Computed values

Crystal, Space group, Method, Remark, Result, experiment
Ge1 O6 Ta2, No. 9, PBE, -, heat of formation -2.48 eV/atom, -
Cs1 F6 Nb1, No. 225, HSE06, -, heat of formation -3.31 eV/atom, -
Li3MnPS, P4/nmm, r2SCAN+rVV10, -, heat of formation -1.13 eV/atom, -
Co1 La1 O3, No. 2, r2SCANh, -, mean atomic volume 11.3 Å³/atom, Co1 La1 O3 (Pm-3m): volume 11.15 Å³/atom (diffraction)
Ag1 Te6 Ti3, No. 162, r2SCAN+rVV10, the magnetic order is undecided, net spin moment 0.00 μ_B/atom, -
Rb5I3BrCl, Imm2, r2SCAN+rVV10, -, net spin moment 0.00 μ_B/atom, -
MnV2O7, P21/c, r2SCAN+U, -, net spin moment 0.00 μ_B/atom, -
As1 Ba1 Rh1, No. 194, r²SCAN, -, net spin moment 0.00 μ_B/atom, -
Ca1 Mn2 O4, No. 11, r2SCAN+U+rVV10, -, maximum local magnetic moment 3.30 μ_B; μ0M 0.00 T; min(E_non-FM) − EFM -59.9 meV per magnetic atom, "Ca1 Mn2 O4 (orthorhombic, Pbcm): ordered moment 3.6 μB (for Mn, 4.2 K)"
Ac1 Ge1 Si1 Zn2, No. 107, r2SCAN+rVV10, -, heat of formation -0.45 eV/atom, -
La1 N3 W1, No. 160, r²SCAN, -, mean atomic volume 13.1 Å³/atom, -
Be1 Zn1 Zr1, No. 186, r²SCAN, -, mean atomic volume 15.3 Å³/atom, -
Al1 Ca1 O4 Sm1, No. 107, HSE06, 4f levels left out, computed direct gap Eg^dir 5.39 eV, -
Br2 Pd1, No. 12, r²SCAN, -, heat of formation -0.40 eV/atom, Br2 Pd1 (P21/c): formation enthalpy -25 kcal/mol
LiEu2CuSb2, P-3m1, r²SCAN, -, crystal density 6.75 g cm⁻³; energy relative to competing phases 22 meV per atom; cohesive energy per atom 3.44 eV/atom; DOS at the Fermi level 0.16 per eV per atom, -
Br1 Lu1 O4 Y2, No. 166, HSE06, -, computed band-gap energy 4.67 eV, -